Ca1 Sc2 Zn9 (space group C2/m) by PBEsol -> average volume per atom 16 Å³/atom
Hf5S4Se6 (space group P-1), Cl substituting for S (site 2 of 2), 1 in 8 by HSE06+D3(BJ) -> calculated largest energy gap near the Fermi level 1.305 eV, calculated energy of the lowest unoccupied state relative to the highest occupied state 0.000 eV; vs lab value: undoped HfS0.8Se1.2 (alloy, CdI2-type layered hexagonal, P-3m1): band gap 1.54 eV (300 K, optical absorption)